DFT results

formula & symmetry & case & measured & theory & remark & result \\
\hline
Mg$_3$Co$_{11}$As$_6$P & Pm & - & - & DFT (PBE) & - & unit-cell parameter a 9.323 Å; lattice parameter b 3.627 Å; length of lattice vector c 9.371 Å; interaxial angle β in the conventional cell 119.7 degrees \\
tetragonal Mn₃AgN & P4̄m2 & -2% biaxial strain in the (001) plane & - & DFT (PBEsol) & - & unit-cell parameter a 3.831 Å; length of lattice vector c 3.836 Å; mass density 8.455 g/cm³; mean distance to the closest neighbouring atom 2.065 Å; shortest Ag–X distance (X in the first shell) 2.658 Å; d$_{max}$ from Ag to its first coordination shell 2.764 Å \\
TiMoH & Cm & - & - & DFT (PBEsol) & - & unit-cell parameter a 4.741 Å; lattice parameter b 3.087 Å; length of lattice vector c 4.563 Å; mass density 7.254 g/cm³; mean distance to the closest neighbouring atom 1.855 Å; interaxial angle β in the conventional cell 96.89 degrees \\
Na$_3$MnTlIn & C222$_1$ & - & - & DFT (PBE) & - & unit-cell parameter a 7.572 Å; lattice parameter b 15.71 Å; length of lattice vector c 11.25 Å \\
Li$_2$FeNi$_3$O$_8$ & R-3m & uniaxial strain ∥ [0001]: -1.5% & - & DFT (PBEsol) & doubtful & unit-cell parameter a 5.688 Å; length of lattice vector c 13.57 Å; mass density 4.897 g/cm³; mean distance to the closest neighbouring atom 1.887 Å; shortest Li–X distance (X in the first shell) 1.909 Å; d$_{max}$ from Li to its first coordination shell 1.929 Å \\
beta-iron monoboride & Pnma & uniaxial strain ∥ [010]: +0.75% & FeB (Pnma): a = 5.502, b = 2.948, c = 4.06 Å (300 K, diffraction, on the paper's own axes); unstrained FeB (orthorhombic, Pnma): density = 6.73 g/cm³ & DFT (PBE) & - & unit-cell parameter a 5.390 Å; lattice parameter b 2.967 Å; length of lattice vector c 3.989 Å; mass density 6.939 g/cm³; mean distance to the closest neighbouring atom 1.965 Å; shortest B–X distance (X in the first shell) 1.799 Å \\
hcp magnesium & - & uniaxial strain ∥ [11-20]: +1.5% & unstrained Mg (HCP, P63/mmc): density = 1.74 g/cm³ (298 K); unstrained Mg (hcp, P63/mmc): a = 3.209, c = 5.209 Å (300 K) & DFT (PBEsol) & - & unit-cell parameter a 3.158 Å; length of lattice vector c 5.130 Å; mass density 1.796 g/cm³; mean distance to the closest neighbouring atom 3.152 Å; shortest Mg–X distance (X in the first shell) 3.152 Å; d$_{max}$ from Mg to its first coordination shell 3.228 Å \\
TaNb$_2$N$_3$ & I4/mmm & - & - & DFT (PBE) & - & unit-cell parameter a 3.126 Å; length of lattice vector c 13.28 Å; mass density 10.46 g/cm³; mean distance to the closest neighbouring atom 2.177 Å \\
ordered InAs$_{0.5}$Sb$_{0.5}$ & P3m1 & under 4.5 GPa & - & r2SCAN meta-GGA & - & unit-cell parameter a 4.352 Å; length of lattice vector c 7.191 Å; mass density 6.001 g/cm³; mean distance to the closest neighbouring atom 2.634 Å; shortest As–X distance (X in the first shell) 2.591 Å; d$_{max}$ from As to its first coordination shell 2.632 Å \\
ordered WS$_{1.25}$Te$_{0.75}$ & Cm & biaxial ε$_∥$ = -2.4%, (100) plane & - & PBE+D3(BJ) & - & unit-cell parameter a 26.75 Å; lattice parameter b 3.201 Å; length of lattice vector c 5.483 Å; mass density 9.163 g/cm³; mean distance to the closest neighbouring atom 2.469 Å; shortest W–X distance (X in the first shell) 2.378 Å \\
ScTaAl$_2$ & Pmn2$_1$ & biaxial ε$_∥$ = -2%, (001) plane & - & DFT (PBEsol) & - & unit-cell parameter a 3.694 Å; lattice parameter b 7.312 Å; length of lattice vector c 5.319 Å; mass density 6.470 g/cm³; mean distance to the closest neighbouring atom 2.612 Å; shortest Ta–X distance (X in the first shell) 2.658 Å \\
Cu2SeBr2 & Pmmm & at 2 GPa & - & r2SCAN+D3(BJ) & - & unit-cell parameter a 3.638 Å; lattice parameter b 3.576 Å; length of lattice vector c 9.209 Å; mass density 5.071 g/cm³; mean distance to the closest neighbouring atom 2.331 Å; shortest Se–X distance (X in the first shell) 2.348 Å \\
PtIr$_3$GeSi$_3$ & Pm & - & - & DFT (PBEsol) & - & unit-cell parameter a 5.492 Å; lattice parameter b 3.454 Å; length of lattice vector c 6.171 Å; mass density 13.18 g/cm³; mean distance to the closest neighbouring atom 2.416 Å; interaxial angle β in the conventional cell 90.42 degrees \\
rocksalt strontium telluride & - & - & a = 6.66 Å (NaCl type, 298 K), density = 4.83 g/cm³ (rock-salt) & DFT (PBE) & - & unit-cell parameter a 6.723 Å; mass density 4.703 g/cm³; mean distance to the closest neighbouring atom 3.362 Å; shortest Sr–X distance (X in the first shell) 3.362 Å; d$_{max}$ from Sr to its first coordination shell 3.362 Å \\
Ga$_4$N$_3$Cl$_3$ & - & freestanding sheet & - & DFT-LDA & - & unit-cell parameter a 3.226 Å; lattice parameter b 16.08 Å; mean distance to the closest neighbouring atom 1.942 Å; vertical distance between the top and bottom atoms 5.528 Å; shortest Cl–X distance (X in the first shell) 2.106 Å; d$_{max}$ from Cl to its first coordination shell 2.277 Å \\
Ce$_2$ZrO$_6$ & P-3m1 & - & - & DFT (PBEsol) & - & unit-cell parameter a 3.758 Å; length of lattice vector c 9.085 Å; mass density 6.984 g/cm³; mean distance to the closest neighbouring atom 2.241 Å \\
nevskite (bismuth monoselenide) & - & biaxial ε$_∥$ = -3%, (0001) plane & unstrained BiSe (P-3m1): a = 5.99 Å (298 K); unstrained BiSe (nevskite, P-3m1): density = 8.31 g/cm³ & PBE+D3(BJ) & - & unit-cell parameter a 4.095 Å; length of lattice vector c 23.49 Å; mass density 8.411 g/cm³; mean distance to the closest neighbouring atom 2.913 Å; shortest Se–X distance (X in the first shell) 2.847 Å; d$_{max}$ from Se to its first coordination shell 3.067 Å \\
CoNiGeSi & P2$_1$ & uniaxial strain ∥ [100]: -2.4% & - & DFT (PBE) & - & unit-cell parameter a 4.452 Å; lattice parameter b 4.615 Å; length of lattice vector c 4.630 Å; mass density 7.623 g/cm³; mean distance to the closest neighbouring atom 2.334 Å; shortest Co–X distance (X in the first shell) 2.306 Å \\
tetragonal barium titanate & - & uniaxial strain ∥ [001]: +1.6% & unstrained BaTiO3 (perovskite, P4mm): density = 6 g/cm³ (approximate); unstrained BaTiO3 (tetragonal perovskite, P4mm): a = 3.994, c = 4.038 Å (298 K) & DFT (PBE) & - & unit-cell parameter a 3.983 Å; length of lattice vector c 4.295 Å; mass density 5.683 g/cm³; mean distance to the closest neighbouring atom 2.089 Å; shortest Ba–X distance (X in the first shell) 2.820 Å; d$_{max}$ from Ba to its first coordination shell 3.041 Å \\
PtCoSi2 & Pmc21 & +1.2% uniaxial strain along [100] & - & DFT (PBE) & - & unit-cell parameter a 3.436 Å; lattice parameter b 5.937 Å; length of lattice vector c 5.299 Å; mass density 9.530 g/cm³; mean distance to the closest neighbouring atom 2.309 Å; shortest Co–X distance (X in the first shell) 2.276 Å \\
calcium titanium sulfide & P4mm & - & - & DFT (PBE) & - & unit-cell parameter a 4.627 Å; length of lattice vector c 5.626 Å; mass density 2.539 g/cm³; mean distance to the closest neighbouring atom 2.399 Å \\
cubic SrHfO3 & Pm-3m & - & a = 4.08 Å (E2_1 (perovskite type)); SrHfO3 (orthorhombic perovskite, Pnma): density = 7.6 g/cm³ & DFT (PBEsol) & - & unit-cell parameter a 4.106 Å; mass density 7.536 g/cm³; mean distance to the closest neighbouring atom 2.223 Å \\
bismuth cobaltite & P4mm & under 5 GPa & - & DFT (PBEsol) & - & unit-cell parameter a 3.682 Å; length of lattice vector c 3.978 Å; mass density 9.728 g/cm³; mean distance to the closest neighbouring atom 1.952 Å \\
Ga$_5$AlN$_6$ & Cm & - & - & DFT (PBE) & - & unit-cell parameter a 16.64 Å; lattice parameter b 3.203 Å; length of lattice vector c 5.210 Å; mass density 5.497 g/cm³; mean distance to the closest neighbouring atom 1.945 Å; interaxial angle β in the conventional cell 90.03 degrees \\
AlB$_3$As$_4$ & Imm2 & under 2 GPa & - & PBE+D3(BJ) & - & unit-cell parameter a 3.497 Å; lattice parameter b 12.97 Å; length of lattice vector c 6.246 Å; mass density 4.208 g/cm³; mean distance to the closest neighbouring atom 2.003 Å; average distance from the As site to its first coordination shell 2.004 Å \\
AgTlTe2 & I-4m2 & - & a = 3.92, c = 15.22 Å (diffraction) & r2SCAN meta-GGA & - & unit-cell parameter a 3.579 Å; length of lattice vector c 18.73 Å; mass density 7.859 g/cm³; mean distance to the closest neighbouring atom 2.993 Å \\
Sn2Si5Ge & P3m1 & -0.5% uniaxial strain along [11-20] & - & r2SCAN meta-GGA & - & unit-cell parameter a 4.056 Å; length of lattice vector c 13.39 Å; mass density 3.933 g/cm³; mean distance to the closest neighbouring atom 2.448 Å; shortest Si–X distance (X in the first shell) 2.382 Å; d$_{max}$ from Si to its first coordination shell 2.599 Å \\
ordered EuCd$_{0.4}$Zn$_{0.6}$ & P4/mmm & - & - & PBE+U & - & unit-cell parameter a 3.894 Å; length of lattice vector c 19.62 Å \\
tetragonal BaSrHf₂O₆ & P4/mmm & - & - & r2SCAN meta-GGA & - & unit-cell parameter a 4.134 Å; length of lattice vector c 8.268 Å; mass density 7.965 g/cm³; mean distance to the closest neighbouring atom 2.229 Å; shortest O–X distance (X in the first shell) 2.040 Å; d$_{max}$ from O to its first coordination shell 2.094 Å \\
Ta2O5 & I4/mmm & at 2.5 GPa & Ta2O5 (rhombic) at ambient pressure: density = 8.2 g/cm³ & DFT (PBEsol) & - & unit-cell parameter a 5.216 Å; length of lattice vector c 9.440 Å; mass density 5.714 g/cm³; mean distance to the closest neighbouring atom 1.891 Å; shortest O–X distance (X in the first shell) 1.866 Å; d$_{max}$ from O to its first coordination shell 1.909 Å \\
GeSi$_6$ & R3m & - & - & DFT (PBE) & - & unit-cell parameter a 3.893 Å; length of lattice vector c 66.70 Å; mass density 2.745 g/cm³; mean distance to the closest neighbouring atom 2.374 Å; shortest Ge–X distance (X in the first shell) 2.396 Å; d$_{max}$ from Ge to its first coordination shell 2.425 Å \\
NbMoReWS$_8$ & Pmm2 & biaxial ε$_∥$ = -2%, (010) plane & - & r2SCAN+D3(BJ) & - & unit-cell parameter a 3.172 Å; lattice parameter b 12.01 Å; length of lattice vector c 5.437 Å; mass density 6.539 g/cm³; mean distance to the closest neighbouring atom 2.392 Å; shortest W–X distance (X in the first shell) 2.400 Å \\